Calculated properties

| Compound | Symmetry | Case | Method | Remark | Result | measured |
|---|---|---|---|---|---|---|
| Mo5SSe4Te5 | P3m1 | - | HSE06 | doubtful: the average over energy may be far from the value at the Fermi level itself, and can even change the other way | D(E) averaged from about 0.4 eV below to about 0.4 eV above E<sub>F</sub> 0.351 states/eV per atom | - |
| C<sub>2</sub>H<sub>5</sub>N<sub>7</sub>O<sub>4</sub> | P2<sub>1</sub>/c | P = 1.5 GPa | rVV10 | - | atomic volume 8.8 A^3/atom | C2H5N7O4 (P21/c) at ambient pressure: volume = 9.37 Å³/atom (153 K, diffraction) |
| W<sub>5</sub>Ti<sub>4</sub>Ta | P4/mmm | - | SevenNet-0 (machine-learned potential) | - | stiffness matrix element C44 38.89 GPa; Poisson's ratio (Voigt–Reuss–Hill average) 0.411; longitudinal acoustic velocity (polycrystalline average) 4.478 km/s; polycrystalline shear wave velocity 1.743 km/s; Debye temperature from elastic constants 233.3 K | - |
| W<sub>5</sub>Te<sub>8</sub> | C2/m | - | r²SCAN | - | formation enthalpy 0.11 eV/atom | - |
| CH<sub>3</sub>Cl<sub>3</sub>Sn | Pnma | P = 6 GPa | mTASK | - | theoretical minimum direct band gap 5.111 eV | - |
| BiIn<sub>5</sub>Ag<sub>2</sub>Ni<sub>2</sub> | P3m1 | - | PET-OMat-S (machine-learned potential) | - | lowest Γ-point phonon frequency excluding acoustic modes (imaginary reported as negative) 34.95 cm⁻¹ | - |
| CoTe | I4/m | - | PBEsol | - | stiffness matrix element C33 212.9 GPa; stiffness matrix element C44 64.44 GPa; Poisson's ratio (Voigt–Reuss–Hill average) 0.349; longitudinal acoustic velocity (polycrystalline average) 4.308 km/s; polycrystalline shear wave velocity 2.075 km/s; Debye temperature from elastic constants 262.3 K | - |
| SnCu<sub>6</sub> | R-3m | (10-10)-plane biaxial strain: +2.25% | r²SCAN | - | ε<sub>⊥</sub> (normal to the (10-10) plane) -2.971 % | - |